r²SCAN run on Na2NiFeO4 [P2/c, No. 13] finished: volume = 10.1 Å³/atom
r²SCAN run on tantalum oxynitride [R-3m, No. 166] finished: volume = 10.2 Å³/atom; vs measured: TaON (P21/c): volume = 10.66 Å³/atom (diffraction)
r²SCAN run on TaNiIr [P21/m, No. 11] finished: volume = 14.4 Å³/atom
r²SCAN run on BaSrIn2Ge2 [P63/mmc, No. 194] finished: volume = 29.6 Å³/atom
r²SCAN run on CsYHgSe3 [Cmcm] finished: volume = 31.9 Å³/atom; vs measured: volume = 30.65 Å³/atom (153 K, diffraction)
PBE run on CeW4B5 [Cmcm] finished: volume = 12.0 Å³/atom
r²SCAN run on Np3Pt2Ga9 [Immm, No. 71] finished: volume = 18.8 Å³/atom
r²SCAN+U run on K3NiO2(SeO3) [P-1, No. 2] finished: volume = 19.4 Å³/atom